DFT results

- KNa₂AsO₄(100) surface (I4̄2m), 5.7 Å thick: DFT-PBEsol calculated smallest direct gap 3.369 eV
- TiGeO₄(010) surface (Cmmm), 9.6 Å thick: DFT-HSE06 calculated smallest direct gap 2.309 eV
- 2H-ScCuO₂(112̄0) surface, 4.9 Å thick: r2SCAN+D3(BJ) calculated smallest direct gap 2.282 eV [experimental value: bulk ScCuO2 (3-layer polytype, R-3m): optical gap = 3.88 eV (powder, UV-vis absorption spectra)]
- Y₂ScGaN₄(010) surface (Cm), 8.1 Å thick: HSEsol calculated smallest direct gap 1.441 eV
- Ge₂PBr (Pmn2₁): DFT-PBE calculated smallest direct gap 1.162 eV
- TlTaS₃(010) surface (Pnma), 3.5 Å thick: HSE06@PBE calculated smallest direct gap 2.371 eV [experimental value: bulk TlTaS3 (chain structure of edge-sharing double octahedra, Pnma): band gap = 0.78 eV (powder, optical measurement)]
- Bi3SbSe3Te3 (Cm), sheet, 1 layer: DFT (LDA) calculated smallest direct gap 1.107 eV
- double perovskite Ba₂ZnMoO₆(110) surface, 11.6 Å thick: DFT-PBEsol calculated smallest direct gap 1.883 eV